DFT results

## CsRbO8BrCl (space group R3m)
rMGGAC results
50th-percentile optical transition energy: 13.36 eV

## SiCoGe (space group Pnma)
MACE-MPA-0 (machine-learned potential) results
bulk modulus K: 128 GPa

## CoCuIn$_{6}$Pd$_{8}$ (space group I4/mmm, tetragonal)
r2SCAN results
atomic volume: 16.5 Å³/atom

## AlBiO$_{3}$ (space group P2$_{1}$/m, monoclinic)
r2SCAN results
formation enthalpy: -2.27 eV per atom

## Al$_{6}$Co$_{5}$ (space group Immm, orthorhombic)
LDA (VWN) results
DOS within ~0.4 eV of E$_{F}$: 0.466 states/eV per atom

## MgMnSe2 (space group P-4m2), at 6 GPa
PBEsol results
atomic volume: 23.0 Å³/atom

## HgSnSeTe (space group P3m1)
SCAN results
DOS within ~0.2 eV of E$_{F}$: 0.240 states/eV per atom

## TiTaFeCo (space group F-43m), -3% biaxial strain in the (001) plane
EAM (force field) results
atomic volume: 13.9 Å³/atom

## Pd2Ni (space group I4/mmm), spins alternating (101) planes
r2SCAN results
remark: doubtful: the cells may differ in a second way, such as a distortion that only some of them made, so their differences needn't come from the stated change
DOS within ~0.4 eV of E$_{F}$: 0.974 states/eV per atom
maximum local spin moment: 1.110 μ_B
energy with respect to the ferromagnetically initialized state: 74.52 meV per Ni atom

## La10Ag8ZnAu (space group I4/mmm)
r2SCAN results
ρ$_{calc}$: 7.573 g/cm^3
mean nearest-neighbour distance: 3.280 angstrom
a-axis lattice constant: 5.381 angstrom
c-axis lattice parameter: 38.09 angstrom
Au-site bond length averaged over the 8 nearest neighbours: 3.256 angstrom

## NbO$_{11}$PbTaV$_{2}$ (space group R3m, rhombohedral), biaxially strained by -2% in the (0001) plane
r2SCAN results
strain energy E$_{s}$: 8.215 meV atom⁻¹
average in-plane normal stress (+ tensile, − compressive): -4.215 GPa

## As$_{4}$Ga$_{6}$InSb$_{3}$ (space group Cm, monoclinic)
vdW-DF-C09 results
theoretical bandgap energy: 0.00 eV

## As$_{2}$Be (space group C2/c, monoclinic)
r2SCAN results
atomic volume: 18.9 Å³/atom

## MgPd$_{2}$SrZn (space group I$\bar{4}$m2, tetragonal)
TM results
atomic volume: 20.4 Å³/atom

## CrInPt$_{2}$ (space group P4/mmm, tetragonal), biaxially strained by +1.2% in the (001) plane
r2SCAN results
a-axis lattice constant: 4.173 angstrom
c-axis lattice parameter: 3.767 angstrom
ρ$_{calc}$: 14.10 g/cm^3
mean nearest-neighbour distance: 2.811 angstrom
d$_{min}$(Cr–first shell): 2.811 angstrom
maximum first-shell Cr–neighbour separation r$_{max}$: 2.951 angstrom

## Cu$_{2}$O$_{2}$Sr (space group I4$_{1}$/amd, tetragonal), under uniaxial strain of +0.75% in the [110] direction
PBEsol results
atomic volume: 14.4 Å³/atom

## Cu$_{5}$TaTi$_{4}$ (space group P4/mmm, tetragonal)
r2SCAN results
atomic volume: 14.2 Å³/atom

## Br$_{5}$In$_{2}$K$_{3}$ (space group I4/mmm, tetragonal)
PET-OMat-S (machine-learned potential) results
frequency of the lowest Γ-point optical mode (negative values denote imaginary frequencies): 17.39 cm^-1

## Ti4AlGeC2 (space group P-6m2)
PBEsol results
formation enthalpy: -0.84 eV per atom

## Au2AsSe (space group R-3m)
HSE06 results
atomic volume: 19.7 Å³/atom

## Ni$_{7}$Rh (space group Fm$\bar{3}$m, cubic)
PBEsol results
net magnetization: 0.68 μ_B/atom

## BiFe$_{2}$Pd$_{9}$ (space group I4/mmm, tetragonal), at 7.5 GPa
PBEsol results
remark: not the ground state
relative volume change: -3.677 %

## C$_{7}$H$_{13}$Cl$_{2}$N (space group P2$_{1}$2$_{1}$2$_{1}$, orthorhombic), at 0.5 GPa
PET-OMAD-S+D3(BJ) (machine-learned potential) results
atomic volume: 8.5 Å³/atom
measured: C7H13Cl2N (P212121) at ambient pressure: volume = 9.96 Å³/atom (293 K, diffraction)

## BrCdCl$_{2}$Rb (space group P4/mmm, tetragonal), using the CsCdCl$_{2}$Br cell parameters
r2SCAN results
theoretical bandgap energy: 2.00 eV